Computed values

With optB88-vdW, we obtain for NiCr2O4 (Fd-3m, no. 227) a shear modulus (isotropic average) of 31.1 GPa, an isotropic Young's modulus of 88.3 GPa, a Poisson's ratio (polycrystalline average) of 0.421, an elastic constant C11 of 200 GPa, an elastic constant C12 of 178 GPa and an elastic constant C13 of 178 GPa. Experiment gives it a C11 of 252 GPa (spinel) and a C12 of 140 GPa (spinel). With r²SCAN, we obtain for NaCl-type BaSe a lattice parameter a of 6.668 Å. When it is measured, a = 6.6 Å. Calculations on CrB-type ZrNi with r2SCAN0 yield a volume of 16.3 Å³/atom. As measured, it has a volume of 16.65 Å³/atom (diffraction). With HISS, we obtain for rock-salt SmTe (4f electrons treated as valence, r2SCAN+U geometry) a calculated min. direct gap of 1.77 eV. Measurements on it find a band gap of 0.63 eV. With optB86b-vdW, we obtain for A15 Nb3Pb a magnetic moment per atom of 0.00 Bohr magnetons per atom. With r²SCAN, we obtain for FeB-type YNi (Pnma, no. 62) a volume of 20.1 Å³/atom. Measurements on YNi (Pnma) find a volume of 20.34 Å³/atom (diffraction). With revPBE, we obtain for Zn2GeO4 (R-3, no. 148) a volume of 14.2 Å³/atom. In the lab, Zn2GeO4 (R-3) shows a volume of 13.41 Å³/atom (diffraction). With GGA-PBEsol, we obtain for monazite-type LaVO4 a maximum Gamma-point phonon wavenumber with the LO-TO correction of 928 cm-1.